Simulation summary

At the PET-OMat-S (machine-learned potential) level, SnSi4C5 in I-4m2 shows a formation energy of 0.01 eV per atom.
At the PET-MAD-S 1.6 (machine-learned potential) level, Cs5NaSe3 in P-62m shows a volume of 45.3 Å³ per atom.
According to DFT-PBEsol, Hg3Bi2 in P-3m1 (remark: doubtful: it relaxed to a cell whose proportions differ from the given one's by over 8%; without LO-TO splitting) has a highest zone-center phonon of 101 cm⁻¹.
At the DFT (LDA) level, lead(II) zirconate in P4mm (at the lattice parameters of PbTiO3) shows a lowest optical phonon at the zone centre (negative if imaginary) of 42.98 cm⁻¹.
At the DFT-PBEsol level, MnP-type PdSi in Pnma (at 1.5 GPa) shows a density of states within about 0.2 eV of the Fermi level of 0.236 states/eV per atom.
According to Stillinger-Weber (force field), wurtzite cadmium monosulfide in P63mc (-1% biaxial strain parallel to (0001)) has an energy relative to the unstrained cell of 2.188 meV/atom and a mean in-plane stress, positive in tension of -1.429 GPa.
At the DFT-PBEsol level, MnFeC2O6 in R-3 shows a lattice constant a of 4.699 Å, a lattice constant c of 15.17 Å, a density of 3.962 g/cm³ and a mean distance to the nearest neighbour of 1.460 Å.
According to HSE06@PBE, CsLiPb2Cl6 in P4/mmm (at 4.5 GPa) has a calculated smallest direct gap of 2.880 eV.
According to rVV10, CdSn5Se6 in Cmm2 has a longest distance from Cd to its first shell of neighbours of 2.733 Å.
According to DFT-PBE, Sn2S3Se in P3m1 has an electron effective mass of 0.35 electron masses.
At the DFT (LDA) level, Ta3Si5 in P4/mmm (remark: doubtful: it includes the strain energy of another functional's geometry) shows a formation energy of 0.04 eV per atom.
At the PBE+D3(BJ) level, TaPtSe4 in C2/m (at 2 gigapascals) shows a volume of 20.7 Å³ per atom.
At the MACE-MPA-0+D3(BJ) (machine-learned potential) level, Sn2GeSiO8 in Cmmm (-2% [010] uniaxial strain) shows a volume of 10.3 Å³ per atom.
At the PW91 level, LuIn2Ge in P4/mmm shows a volume of 22.9 Å³ per atom.
At the PET-OMAD-S (machine-learned potential) level, K4P3I3 in Cm shows a volume of 44.2 Å³ per atom.
At the PBE+U level, KNaCoF4 in Fmm2 shows a volume of 15.2 Å³ per atom.
At the DFT-PBEsol level, ScInS2Te in Imm2 (remark: doubtful: it includes the strain energy of another functional's geometry) shows a formation energy of -0.96 eV per atom.
According to DFT-PBEsol, a two-dimensional (2D) nanosheet of SnGeTe2 (+4% in-plane biaxial strain) has a mean distance to the nearest neighbour of 2.783 Å, a height between the outermost atoms of 2.935 Å, a shortest distance from Te to its first shell of neighbours of 2.707 Å and a longest distance from Te to its first shell of neighbours of 3.379 Å.
According to DFT-PBEsol, HfMoN2 in P-6m2 (+1% biaxial strain parallel to (11-20)) has a volume of 10.7 Å³ per atom.
According to PBE+rVV10L, rock salt indium monoarsenide has a volume of 23.4 Å³ per atom. Experiment gives InAs (F-43m) a volume of 27.79 Å³/atom (diffraction).
According to DFT-PBE, MoSiAs in P4/nmm has a density of states within about 0.2 eV of the Fermi level of 0.595 states/eV per atom, a shear modulus (Hill average) of 83.60 GPa, a Young's modulus (Hill average) of 213.7 GPa, an elastic constant C11 of 235.0 GPa, an elastic constant C12 of 136.2 GPa and an elastic constant C13 of 107.9 GPa.
At the DFT-r2SCAN level, PbHf3C2Ge2 in Cmm2 shows a density of states within about 0.2 eV of the Fermi level of 0.538 states/eV per atom.
According to DFT-PBEsol, Fe4SeTe3 in P-6m2 has a spin polarisation near the Fermi level of -19.83 % and a largest spin moment on one atom of 1.734 μB.
According to DFT-PBEsol, orthorhombic iron tetraboride (+3% biaxial strain parallel to (010), zero out-of-plane strain) has a density of states within about 0.2 eV of the Fermi level of 0.327 states/eV per atom, an energy relative to the unstrained cell of 23.04 meV/atom and a mean in-plane stress, positive in tension of 16.50 GPa.
At the B3LYP level, MnSnTa2O8 in C2/m (+2.4% biaxial strain parallel to (100)) shows a largest spin moment on one atom of 4.535 μB.
According to optB88-vdW, ThRh2 in P63/mmc (at 6 gigapascals) has a volume of 18.6 Å³ per atom. In the lab, ThRh2 (P63/mmc) at ambient pressure shows a volume of 18.09 Å³/atom (diffraction).
According to DFT-PBE, titanium orthosilicate in Cmmm (-0.75% [100] uniaxial strain) has a volume of 9.3 Å³ per atom.
According to CHGNet 0.3.0 (machine-learned potential), trisodium arsenide in P63/mmc has an elastic constant C44 of 4.34 GPa, a Poisson's ratio (Hill average) of 0.359, a longitudinal speed of sound in a polycrystal of 3.292 km/s, a transverse speed of sound in a polycrystal of 1.544 km/s and an elastic Debye temperature of 175.5 K.
According to DFT-r2SCAN, K2HF in P4/mmm (+2% biaxial strain parallel to (110)) has a static dielectric constant of 7.2.
According to MACE-MPA-0 (machine-learned potential), Ta5Co11 in P4mm (remark: without LO-TO splitting) has a highest zone-center phonon of 220 cm⁻¹.
According to DFT-PBEsol, NbW in Cmmm has a volume of 16.4 Å³ per atom.
According to DFT-r2SCAN, Nb2AsP in Imm2 (+1.5% [001] uniaxial strain) (remark: doubtful) has a density of states within about 0.2 eV of the Fermi level of 0.162 states/eV per atom.